DFT results

trigonal HfSe7Sn4Te3 in P3m1 was studied in OFR2 (remark: doubtful: it includes the strain energy of another functional's geometry), where its heat of formation equals -0.50 eV per atom. Within rMS-RPBEl, cubic CuPt7 in Fm-3m is found to have a volume of 14.6 Å³/atom. As measured, CuPt7 (Fm-3m) has a volume of 14.77 Å³/atom (diffraction). Within EAM (force field), orthorhombic Co2CuPt2 in Imm2 (remark: without LO-TO splitting) is found to have a maximum zone-center phonon frequency (no LO-TO splitting) of 264 cm-1. trigonal CoCuNi in P3m1 (external pressure of 12 GPa) was studied in LDA, where its volume equals 9.9 Å³/atom.